Computed values

La2Ni2O5 [P4/mmm]
functional: r²SCAN
maximum magnetic moment on an individual atom: 1.35 μ_B
net magnetization: 0.00 T
energy gain of the FM state over the most stable alternative spin configuration: -70 meV per magnetic atom

Sr2TbRuO6 [P21/c]
functional: r²SCAN
remark: 4f moments left out
maximum magnetic moment on an individual atom: 1.61 μ_B
net magnetization: 0.00 T
energy gain of the FM state over the most stable alternative spin configuration: -35 meV per magnetic atom
measured: ordered moment = 4.98 μB (powder, for Tb, 10 K, neutron diffraction)

ScAsO4·2H2O [P2_1/c]
functional: DD-r2SCANH with spin-orbit coupling
E_g^dir − E_g (DD-r2SCANH): 0.00 eV

Nb3O6Ti [R-3]
functional: r²SCAN
calculated minimum direct energy gap: 0.89 eV

Cl6CuPdRb2 [P2_1]
functional: r2SCAN+rVV10
mass density: 3.52 g cm⁻³
energy above the convex hull of competing phases: 32 meV per atom
energy of cohesion: 3.21 eV per atom

AuBiS2 [P3_121]
functional: r2SCAN+D4
E_f: -0.27 eV per atom

BaCu2O4Si [I4/mcm]
functional: r²SCAN
net spin moment: 0.00 μB per atom

K2MnSe2 [Ibam]
functional: r2SCAN+rVV10
maximum magnetic moment on an individual atom: 4.16 μ_B
net magnetization: 0.00 T
energy gain of the FM state over the most stable alternative spin configuration: -169.9 meV per magnetic atom